Calculated properties

LuF3 (P-3m1) (+2.4% biaxial strain in the (0001) plane, other dimensions held) was studied in PBE, where its lowest optical phonon at the zone centre (negative if imaginary) equals 112.7 cm⁻¹, its mean electronic relative permittivity equals 2.336, its long-wavelength refractive index (mean over directions) equals 1.528 and its birefringence (extraordinary less ordinary index) equals -0.013. Experiment gives unstrained LuF3 (Pnma) an electronic permittivity of 2.529 (along a, 295 K, polarized infrared reflectance) and a refractive index of 1.525 (at 589 nm, only one index listed).
strontium cerate (SrCeO3) (P3m1) (-1.5% (0001) biaxial strain) was studied in PBE, where its static dielectric constant equals 25.0.
Within PBEsol, K2SbBiO6 (P4/mmm) (at p = 4 GPa) is found to have a density of states within about 0.2 eV of the Fermi level of 0.254 states/eV per atom.
niobium tungsten molybdenum sulfide (NbWMo2S8) (P3m1) (+1.5% [1-100] uniaxial strain, lateral dimensions fixed) was studied in PBE+D3(BJ) (remark: doubtful), where its density of states within about 0.4 eV of the Fermi level equals 0.187 states/eV per atom.
Within PBEsol, HfGe2Si3N8 (C2) (-3% (001) biaxial strain) (remark: doubtful) is found to have a hole mass (harmonic mean over directions) of 1.380 m_e.
Within PBE+D4, gallium aluminum oxide (GaAlO3) (R3m) (+2% biaxial strain in (0001), no Poisson relaxation) is found to have an electron effective mass of 0.29 m_e.
HfZrCN (R3m) (-3.6% (10-10) biaxial strain) was studied in CHGNet 0.3.0 (machine-learned potential), where its energy relative to the unstrained cell equals 33.98 meV/atom and its mean in-plane stress, positive in tension equals -13.17 GPa.
Within PET-MAD-S 1.6 (machine-learned potential), fluorite-type nickel disilicide is found to have a longitudinal speed of sound in a polycrystal of 7.554 km/s, a transverse speed of sound in a polycrystal of 4.170 km/s and an elastic Debye temperature of 589.8 K.
ordered In0.75Ga0.25As0.25Sb0.75 (Pmm2) was studied in PET-MAD-S 1.6 (machine-learned potential), where its lowest optical phonon at the zone centre (negative if imaginary) equals 40.36 cm⁻¹.
chromium vanadium sulfide (CrVS4) (P-6m2) (-1.5% (0001) biaxial strain) was studied in r²SCAN+rVV10, where its magnetic moment equals 0.15 μB/atom.
Within PBEsol, TaWCO (P3m1) is found to have a formation energy of -0.52 eV/atom.
cerium gallium bromide (Ce3GaBr3) (Pm-3m) was studied in PBE, where its magnetic moment equals 0.48 μB/atom.